DFT results

Task: estimate the HSE06 result for Zn16Ga2Se3S6Te9 (space group P1) (close pair).
Answer: computed widest gap in the density of states around EF 1.472 eV and computed E_LUMO − E_HOMO 1.472 eV

Task: estimate the HSE03 result for an indium dopant on a gallium site in GaAl3N4 (space group P3m1) (1 in 4).
Answer: computed widest gap in the density of states around EF 3.867 eV and computed E_LUMO − E_HOMO 3.867 eV
Experiment gives Al0.75Ga0.25N (alloy, wurtzite, P63mc) a band gap of 5.25 eV (film, 300 K, deep-UV photoluminescence).

Q: What does HSEsol give for a neutral sulfur monovacancy (site 2 of 4) in GeSb2S4 (space group R3m) (28-atom cell)?
A: The computed widest gap in the density of states around EF is 0.509 eV and the computed E_LUMO − E_HOMO is 0.509 eV.

Task: estimate the HSE06 result for the neutral germanium self-interstitial in GeSiO4 (space group C222_1) (24-atom cell).
Answer: computed widest gap in the density of states around EF 3.592 eV and computed E_LUMO − E_HOMO 3.592 eV

Q: What does RPBE give for Mg2CdZnO4 (space group P4mm)?
A: The computed widest gap in the density of states around EF is 0.635 eV and the computed E_LUMO − E_HOMO is 0.635 eV.

Task: estimate the MS2 result for MgZnO2 (space group R-3m).
Answer: computed widest gap in the density of states around EF 2.170 eV and computed E_LUMO − E_HOMO 2.170 eV
When Mg0.5Zn0.5O (alloy) is measured, the band gap is 4.5 eV (film, metastable solid solution).

Q: What does HSE06 give for a neutral Sc-on-Al antisite in ScAl3N4 (space group Pm-3m) (32-atom cell)?
A: The computed widest gap in the density of states around EF is 2.699 eV and the computed E_LUMO − E_HOMO is 2.699 eV.

Q: What does r2SCAN+rVV10 give for TiSn3S5Se3 (space group P3m1)?
A: The computed widest gap in the density of states around EF is 0.469 eV and the computed E_LUMO − E_HOMO is 0.469 eV.

Task: estimate the HSE06@PBE result for neutral antisite indium on the aluminum sublattice (site 1 of 4) in InGaAl4N6 (space group P3m1) (36-atom cell) (remark: doubtful).
Answer: computed widest gap in the density of states around EF 2.667 eV

Q: What does HSE06@PBE give for a neutral sulfur monovacancy (site 1 of 3) in a sheet of W4SeS7 (36-atom cell)?
A: The computed widest gap in the density of states around EF is 1.954 eV and the computed E_LUMO − E_HOMO is 1.954 eV.

Task: estimate the PBE+U result for neutral antisite manganese on the selenium sublattice in manganese selenide (space group R-3m) (28-atom cell).
Answer: computed widest gap in the density of states around EF 0.489 eV and computed E_LUMO − E_HOMO 0.489 eV
In experiments on undoped MnSe (NaCl type, Fm-3m), the band gap is 2.5 eV.

Q: What does HSE06 give for K2NaCl3 (space group P-3m1) (under -1.2% of biaxial strain in the (0001) plane ({111} on the underlying cubic axes))?
A: The computed widest gap in the density of states around EF is 6.351 eV and the computed E_LUMO − E_HOMO is 6.351 eV.